* zinc blende CdS [F-43m]: PBEsol average volume per atom 24.8 Å³ per atom [lab value: volume = 24.81 Å³/atom (diffraction)]
* CdCaSi2O6 [C2/c]: LDA ε(0) 9.0